DFT results

[PBE] PtZn (P2₁3): density of states within about 0.2 eV of the Fermi level = 0.397 states/eV per atom
[LDA] ordered HfS₀.₅Se₀.₅Te (Cm): density of states within about 0.4 eV of the Fermi level = 0.193 states/eV per atom
[PET-OMat-S+D3(BJ) (machine-learned potential)] Sn₄ZrS₁₀ (P3̄m1), neutral Sn interstitial, 45-atom supercell, elemental reference states: formation energy = 0.44 eV
[RPBE] ordered Co₂Hf₀.₅Zr₀.₅Si₂(010) surface (C2/m), 3.7 Å thick (remark: doubtful: it includes the strain energy of another functional's geometry): surface energy = 2.33 J/m2
[PBE] GaCuCoAs(010) surface (Pmn2₁), 11.5 Å thick: mean distance to the nearest neighbour = 2.396 Å, distance between the film's outermost nuclei = 11.01 Å, shortest distance between two atoms = 2.273 Å
[vdW-DF-C09] ordered BaZr₀.₅Ti₀.₅O₃ (P4mm): volume = 13.8 Å³/atom
[LDA] zinc germanium nitride (ZnGeN₂) (R3̄m), neutral missing N atom, calculated in a cell of 28 atoms: computed widest gap near the Fermi level = 0.656 eV, computed gap between filled and empty levels = 0.000 eV; vs observed: undoped ZnGeN2 (beta-NaFeO2-type orthorhombic, Pna21): band gap = 3.4 eV (powder, UV-vis diffuse reflectance)
[PW91] AlScBr₄Cl₂ (P1̄) (remark: doubtful): mean electron effective mass = 1.40 m_e